crystal	symmetry	theory	result	observed
In₂ScGaO₆	P6̄m2, hexagonal	r²SCAN	shear modulus (Hill average) 71.63 GPa; Young's modulus (Hill average) 190.0 GPa; elastic constant C11 280.3 GPa; elastic constant C12 167.5 GPa; elastic constant C13 118.7 GPa	-
fcc Al	-	CHGNet 0.3.0 (machine-learned potential)	shear modulus (Hill average) 9.34 GPa; Young's modulus (Hill average) 26.41 GPa; elastic constant C11 60.29 GPa; elastic constant C12 46.43 GPa; elastic constant C44 11.40 GPa; Poisson's ratio (Hill average) 0.414	shear modulus = 26.2 GPa (fcc, 99.996 mass% purity), Young's modulus = 70 GPa (fcc), C11 = 106.8 GPa (fcc, single crystal), C12 = 61 GPa (single crystal, 300 K), C44 = 28.34 GPa (single crystal, 300 K), Poisson's ratio = 0.34
B3AlN2P2	P3m1	MACE-MPA-0 (machine-learned potential)	shear modulus (Hill average) 84.36 GPa; Young's modulus (Hill average) 218.1 GPa; elastic constant C11 283.4 GPa; elastic constant C12 151.4 GPa; elastic constant C13 84.47 GPa; elastic constant C33 372.2 GPa	-
In₂GaP₂As	P3m1, trigonal	PBEsol	shear modulus (Hill average) 33.36 GPa; Young's modulus (Hill average) 85.61 GPa; elastic constant C11 114.1 GPa; elastic constant C12 42.32 GPa; elastic constant C13 37.10 GPa; elastic constant C33 132.1 GPa	-